{"compound": "As2GeKRb", "space_group": "Ima2", "method": "SCAN+rVV10", "remark": "doubtful: it includes the strain energy of another functional's geometry", "energy of mixing from Rb2GeAs2 and K2GeAs2 in the Ibam structure [meV/atom]": 3.763}
{"compound": "RaAuSeF", "space_group": "P4/nmm", "system": "-0.5% biaxial strain in the (110) plane", "method": "HSE06", "lowest optical phonon at the zone centre (negative if imaginary) [cm⁻¹]": -56.16}
{"compound": "Pd", "space_group": "Fm-3m", "system": "+0.8% biaxial strain in the (110) plane", "method": "PET-OMat-S (machine-learned potential)", "energy relative to the unstrained cell [meV/atom]": 1.349, "mean in-plane stress, positive in tension [GPa]": 1.767}
{"compound": "Br6RbV", "space_group": "C2/m", "method": "HSE06", "computed band gap [eV]": 1.4}
{"compound": "rutile O2Sn", "method": "PBEsol", "volume [Å³/atom]": 12, "observed": "volume 11.92 Å³/atom (diffraction)"}
{"compound": "AsCu3KPRb2", "space_group": "R3m", "method": "HISS", "hole mass (harmonic mean over directions) [m_e]": 0.996, "shear modulus (Hill average) [GPa]": 7.62, "Young's modulus (Hill average) [GPa]": 20.68, "highest zone-centre vibration of the computed cell [cm⁻¹]": 354.9, "energy of mixing from KRb2Cu3P2 and KRb2Cu3As2 in the R-3m structure [meV/atom]": 0.223, "Poisson's ratio (Hill average)": 0.357}
{"compound": "AlGaIn2Te4", "space_group": "I-42m", "method": "PBEsol", "volume [Å³/atom]": 29}
{"compound": "AlMg2Y3", "space_group": "P4/mmm", "system": "on the lattice of Y3Ag2Al", "method": "PBEsol", "density of states within about 0.2 eV of the Fermi level [states/eV per atom]": 0.937, "Drude plasma energy (mean over directions) [eV]": 2.667, "Drude plasma energy (in the basal plane) [eV]": 2.567, "Drude plasma energy (along c) [eV]": 2.856, "resistivity times mean free path, ρλ (mean over directions) [10⁻¹⁶ Ω m²]": 17.59, "resistivity times mean free path, ρλ (in the basal plane) [10⁻¹⁶ Ω m²]": 19.11}
{"compound": "fluorite-type AuIn2", "system": "+1% biaxial strain in the (110) plane", "method": "PBEsol+D3", "remark": "without LO-TO splitting", "top optical phonon [cm-1]": 129}
{"compound": "BeSb2Sn", "space_group": "I-42d", "method": "HSE06", "computed smallest direct gap [eV]": 0.831}
{"compound": "CoCu2S4Si", "space_group": "Pc", "method": "PBEsol", "remark": "not the ground state", "elastic Debye temperature [K]": 388.2}
{"compound": "Heusler Co2FeSi", "system": "-3.6% uniaxial strain along [001]", "method": "PBEsol", "density of states within about 0.2 eV of the Fermi level [states/eV per atom]": 1.180, "mean Fermi velocity [10⁵ m/s]": 2.177, "spin polarisation near the Fermi level [%]": -67.43, "largest spin moment on one atom [μB]": 2.679, "energy relative to the unstrained cell [meV/atom]": 6.838, "uniaxial stress, positive in tension [GPa]": -5.079, "observed": "unstrained Co2FeSi (L2_1 full Heusler, Fm-3m): ordered moment 2.6 μB (for Fe, 300 K, XMCD at L2)"}
{"compound": "AlAs2Ga2P", "space_group": "P3m1", "system": "+1.5% biaxial strain in the (0001) plane, other dimensions held", "method": "GW (G₀W₀@r2SCAN)", "computed band gap [eV]": 2.0}
{"compound": "As2Ca2Sr", "space_group": "P-3m1", "system": "+2.4% biaxial strain in the (0001) plane, other dimensions held", "method": "PBEsol+D3(BJ)", "mean electronic relative permittivity": 7.518, "long-wavelength refractive index (mean over directions)": 2.742, "birefringence (extraordinary less ordinary index)": 0.118}
{"compound": "Ga3Mg2Ni", "space_group": "Pmm2", "method": "rMS-RPBEl", "remark": "doubtful: it includes the strain energy of another functional's geometry", "energy of formation [eV/atom]": -0.2}
{"compound": "Zr3FeRh2", "space_group": "P4/mmm", "method": "r2SCAN", "remark": "without LO-TO splitting", "top optical phonon [cm-1]": 215}
{"compound": "CdTe2Zn", "space_group": "P3m1", "method": "HSE06", "computed smallest direct gap [eV]": 1.635}
{"compound": "NaAsTe2", "space_group": "R-3m", "method": "PBEsol", "remark": "without LO-TO splitting", "top optical phonon [cm-1]": 194}
{"compound": "MgIn2O4", "space_group": "R3m", "method": "PBEsol", "energy of formation [eV/atom]": -1.9}
{"compound": "Ba2Cu2O3", "space_group": "C2/m", "method": "r2SCAN", "mean distance from Cu to its 2 nearest neighbours [Å]": 1.784}
{"compound": "Ga3In2N5", "space_group": "Imm2", "method": "PBEsol", "remark": "without LO-TO splitting", "top optical phonon [cm-1]": 660}
{"compound": "S2Te5Zn7", "space_group": "R3m", "method": "LDA", "volume [Å³/atom]": 25}
{"compound": "LiNbTe2", "space_group": "P63/mmc", "method": "MS-B86bl", "volume [Å³/atom]": 23}
{"compound": "ZnTiN2", "space_group": "P3m1", "method": "PBEsol", "volume [Å³/atom]": 10}
{"compound": "F6MnV", "space_group": "R-3", "method": "WC", "density of states within about 0.2 eV of the Fermi level [states/eV per atom]": 0.821, "spin polarisation near the Fermi level [%]": 100, "largest spin moment on one atom [μB]": 4.199}
{"compound": "TiRuPtCu", "space_group": "Pmmm", "method": "HISS", "density of states within about 0.2 eV of the Fermi level [states/eV per atom]": 0.525, "mean Fermi velocity [10⁵ m/s]": 4.142}
{"compound": "CLaNi2P", "space_group": "Cmcm", "method": "PET-MAD-S 1.6 (machine-learned potential)", "bulk modulus [GPa]": 129}
{"compound": "InK3Nb2O8", "space_group": "P-3m1", "method": "MACE-MPA-0 (machine-learned potential)", "volume [Å³/atom]": 18}
{"compound": "FeGaMnPd", "space_group": "F-43m", "method": "MACE-MPA-0 (machine-learned potential)", "remark": "without LO-TO splitting", "top optical phonon [cm-1]": 204}
{"compound": "Cs4SSe", "space_group": "R-3m", "method": "PBEsol", "remark": "without LO-TO splitting", "top optical phonon [cm-1]": 150}
{"compound": "Cd3Se2Te2Zn", "space_group": "R3m", "method": "PET-OMat-S (machine-learned potential)", "energy of formation [eV/atom]": -0.5}
{"compound": "Mo2NiPtTi8", "space_group": "I4/mmm", "system": "-1.5% biaxial strain in the (100) plane", "method": "PET-OMAD-S (machine-learned potential)", "volume [Å³/atom]": 15}